Simulation summary

When orthorhombic AgCNSe (space group Pnnm, #58) ((010)-plane biaxial strain: +1.2%) is calculated with HSE06, the calculated band-gap energy is 3.09 eV. We ran HSE06 on orthorhombic CaCu2O3 (space group Pmmn, #59) (ε_[100] = +1.5%, uniaxial) and found that its calculated band-gap energy is 0.00 eV. When NbB4 (space group Immm) is calculated with HSE06, the calculated band-gap energy is 0.00 eV. We ran MN12-SX on tetragonal Ba2Y2O4IBr (space group P4mm, #99) and found that its calculated band-gap energy is 3.61 eV. When Cu2SnS2Te (space group Imm2) is calculated with HISS, the calculated band-gap energy is 1.27 eV. When tetragonal RuCuAl4 (space group P4/mmm, #123) (+2.25% equibiaxial strain in (001), other strain components zero) is calculated with LDA, the calculated band-gap energy is 0.00 eV. When rhombohedral Y2ScTiO6 (space group R-3, #148) is calculated with B1WC, the calculated band-gap energy is 1.94 eV. When monoclinic Pb7S5Se2 (space group C2/m, #12) is calculated with HSE06, the calculated band-gap energy is 0.84 eV. We ran HSE06 on triclinic Na2Ba2UO2S4 (space group P-1, #2) (ε_[001] = +2.4%, uniaxial) and found that its calculated band-gap energy is 2.67 eV. Experimentally, unstrained InSe (P63/mmc) has a band gap of 1.34 eV (12 K, photoluminescence). We ran r²SCAN+D3(BJ) on beta-InSe (space group P63/mmc, #194) (+2.25% [11-20]/[1-100] shear strain) and found that its calculated band-gap energy is 0.86 eV. When tetragonal Hg2BeTe3 (space group I4/mmm, #139) is calculated with OFR2, the calculated band-gap energy is 0.00 eV. We ran HSE06+D3(BJ) on C6H5N3OS (space group P21) (at 6 GPa) and found that its calculated band-gap energy is 3.20 eV. We ran PBEsol on monoclinic ZnWO4 (space group P2/c, #13) (+2% strain along [001], no Poisson relaxation) and found that its calculated band-gap energy is 2.82 eV. We ran B1WC on C26H16O2 (space group P21/c) (+2% biaxial strain in the (010) plane) and found that its calculated band-gap energy is 2.71 eV. When monoclinic C2H4N2Se2 (space group P21/c, #14) is calculated with HSE06+D3(BJ), the calculated band-gap energy is 2.55 eV. We ran MS0 on Hf2Mo (space group C2/m) and found that its calculated band-gap energy is 0.00 eV. We ran HSE03 on orthorhombic HfPdSi (space group Pnma, #62) and found that its calculated band-gap energy is 0.00 eV. We ran r2SCAN on tetragonal YbBiO4 (space group I41/amd, #141) (remark: 4f levels left out) and found that its calculated band-gap energy is 1.21 eV. We ran r2SCAN on tetragonal Ag5FCl4 (space group I4/mmm, #139) ((001)-plane biaxial strain: +1.2%) and found that its calculated band-gap energy is 0.85 eV. When hexagonal RhCo3 (space group P-6m2, #187) (in the unit cell of FeCo3) is calculated with rVV10, the calculated band-gap energy is 0.00 eV. When tetragonal Nb7Sn (space group I4/mmm, #139) is calculated with LDA (VWN), the calculated band-gap energy is 0.00 eV. When Fr3KBrCl3 (space group Amm2) is calculated with mBEEF, the calculated band-gap energy is 4.86 eV. We ran PBEsol on tetragonal Mn5Fe2Pt7 (space group P4/mmm, #123) (remark: not the ground state) and found that its calculated band-gap energy is 0.00 eV. When tetragonal V6ON5 (space group I4/mmm, #139) (in the unit cell of Nb6ON5) is calculated with HSE06, the calculated band-gap energy is 0.00 eV. We ran r2SCAN on Ruddlesden-Popper Ba2SnO4 (+4.5% [110]/[001] shear strain) and found that its calculated band-gap energy is 3.43 eV. We ran PBEsol on trigonal Ge3Sn8C (space group P3m1, #156) ((0001)-plane biaxial strain: +1.5%) and found that its calculated band-gap energy is 0.00 eV. When CdHg2ZnTe4 (space group P-4m2) is calculated with HSE12, the calculated band-gap energy is 1.08 eV. When Li2AgTaSeS3 (space group Cm) (Cm order with 50% unlike pairs) is calculated with PBE0, the calculated band-gap energy is 1.93 eV. We ran HSE12+SOC on tetragonal Au5Zn4Al (space group P4/mmm, #123) (in the unit cell of Pd5Zn4Al) and found that its calculated band-gap energy is 0.00 eV. When orthorhombic MgCdHg2S4 (space group Pmm2, #25) is calculated with HSE06, the calculated band-gap energy is 1.65 eV. When trigonal SrLaPt2P2 (space group P-3m1, #164) ((0001)-plane biaxial strain: +1%) is calculated with HSE06, the calculated band-gap energy is 0.00 eV. When rhombohedral Rb3VSeTe3 (space group R3m, #160) is calculated with LDA, the calculated band-gap energy is 0.63 eV.